Calculated properties

LiAlSe2 (Pna21) was studied in r2SCAN, where its calculated minimum direct band gap equals 3.81 eV. In the lab, it shows a band gap of 3.6 eV (powder, optical band gap). Within PBEsol, TaSc₅N₆ (No. 12) is found to have an incompressibility of 237 GPa.